Simulation summary

We ran rev-vdW-DF2 on a sheet of α-GeSe (space group Pnma) (4 layers) and found that its VBM depth below vacuum is 4.72 eV. Experimentally, GeSe (orthorhombic (GeS-type, Pnma)) has an ionisation energy of 5.47 eV (photoemission).
When Mo2Nb (space group P-3m1) ((0001) biaxial strain ε = +2.4% (a {111} plane of the underlying cubic structure)) is calculated with PBEsol, the a-axis lattice constant is 4.575 Å and the length of lattice vector c is 2.699 Å.
When the neutral C vacancy (VC) in Hf4CN2 (space group I4/mmm) (35-atom supercell) is calculated with LDA, the N(E) within ~0.4 eV of EF is 0.462 states/eV per atom.
We ran PBEsol on AlInAs2 (space group P3m1) and found that its mean atomic volume is 25.5 Å^3/atom.
We ran PBE+D3(BJ) on a sheet of HfSSe (space group P2/m) (1 layer) and found that its cleaving energy is 0.41 J/m^2.
When PtSnTe4 (space group P2/m) is calculated with rev-vdW-DF2, the N(E) within ~0.4 eV of EF is 0.421 states/eV per atom.
We ran PBEsol on PbCdTe2 (space group R-3m) (remark: without LO-TO splitting) and found that its highest phonon wavenumber at q = 0 (without LO–TO splitting) is 111 cm^-1.
When AlSc3 (space group Pm-3m) is calculated with PET-OMat-S (machine-learned potential), the mean atomic volume is 21.8 Å^3/atom.
When a neutral Na antisite on the Ge site (NaGe) in Al2Na2SiGe (space group P4mm) (24-atom supercell, referenced to the pure elements) is calculated with PET-OMAD-S (machine-learned potential), the energy of formation is 2.07 eV.
We ran r2SCAN on the (001) surface of BiNaO2 (space group P2_1/m) (film thickness 6.5 Å) (remark: doubtful: the cells may differ in a second way, such as a distortion that only some of them made, so their differences needn't come from the stated change) and found that its electron affinity is 1.81 eV.
When a neutral N vacancy in LiSr2CoN2 (space group P42/mnm) (24-atom cell) is calculated with PBE, the mean outward NN displacement Δr around the defect is 0.073 Å and the maximum host-atom displacement is 0.171 Å.
We ran optB88-vdW on Ni2Pd4Ge3 (space group Amm2) and found that its mean atomic volume is 14.6 Å^3/atom.
We ran PET-OMat-S (machine-learned potential) on Si at the Ga position (SiGa) in CuAu-I-type Ga2AsSb (substituted fraction x = 1/16) and found that its substitution energy is 0.89 eV.
When PbCsI2Br perovskite (space group P4/mmm) is calculated with LDA (remark: doubtful: it includes the strain energy of another functional's geometry), the energy relative to the composition-weighted average of CsPbBr3 and CsPbI3 in their Pm-3m forms is 1.994 meV/atom.
When a neutral Al vacancy (site 2 of 2) in In2GaAl3P6 (space group Cm) (36-atom cell, from the pure elements) is calculated with PBE, the energy of formation is 4.85 eV.
When Al2Ga2Sr (space group Imm2) is calculated with PBE+D3(BJ), the N(E) within ~0.4 eV of EF is 0.253 states/eV per atom.
When a neutral O vacancy in Li2O (space group Fm-3m) (24-atom cell) is calculated with PBEsol, the mean outward NN displacement Δr around the defect is 0.067 Å and the maximum host-atom displacement is 0.067 Å.
When cubic PtK2Br6 is calculated with HSE06@PBE, the theoretical energy band gap is 2.09 eV.
When Zr3Hf2C2N3 (space group Immm) is calculated with vdW-DF-C09, the N(E) within ~0.4 eV of EF is 0.247 states/eV per atom.
When the (11-20) surface of Pb3C2Ge (space group P3m1) (film thickness 8.0 Å) is calculated with LDA (remark: doubtful: it includes the strain energy of another functional's geometry), the surface energy is 0.71 J/m^2.
We ran AM05 on a neutral Nb vacancy in TiNbB2 (space group Amm2) (28-atom cell) and found that its N(E) within ~0.4 eV of EF is 0.480 states/eV per atom.
We ran PBE+D4 on rhombohedral AlBiO3 (remark: doubtful: it includes the strain energy of another functional's geometry) and found that its ΔHf is -2.18 eV atom⁻¹.
When rutile ZnF2 is calculated with PBE, the theoretical energy band gap is 3.44 eV. Experiment gives it a band gap of 7.0 eV.
We ran LDA on Pt2SnSe6 (space group C2/m) (remark: doubtful) and found that its N(E) within ~0.2 eV of EF is 0.146 states/eV per atom.
We ran PBE on Si4C2SnGe (space group I-4) (remark: doubtful: the gap is so narrow that the bands may be crossed or inverted) and found that its theoretical energy band gap is 0.08 eV.
When ScY2Sb3 (space group Immm) is calculated with PBE, the mean atomic volume is 28.5 Å^3/atom.
We ran PBEsol on the (10-10) surface of hexagonal Laves phase Mg2Ca (film thickness 5.4 Å) and found that its electron work function is 3.03 eV.
When the (11-20) surface of Al2AsP (space group P3m1) (5.9 Å film) is calculated with SevenNet-0+D3(BJ) (machine-learned potential), the surface energy is 0.89 J/m^2.
When a freestanding sheet of BiSbSTe2 (space group R3m) (2L) is calculated with HSE06@PBE (remark: doubtful), the VBM depth below vacuum is 4.94 eV.
When the (11-20) surface of NaYOS (space group P3m1) (film thickness 4.2 Å) is calculated with PBEsol, the VBM depth below vacuum is 4.90 eV.
When SnHfC2 (space group Cm) is calculated with PET-MAD-S 1.6 (machine-learned potential), the mean atomic volume is 15.9 Å^3/atom.
When Mn at the Zn position (MnZn) in ZnCdMg2S4 (space group I-42m) (biaxial ε∥ = +1.2% on (001), doping level 1/4) is calculated with PBE, the a-axis lattice constant is 5.781 Å, the length of lattice vector c is 11.13 Å, the average bond length at the dopant site (4 nearest neighbors) is 2.412 Å and the volume change per atom is 0.349 %.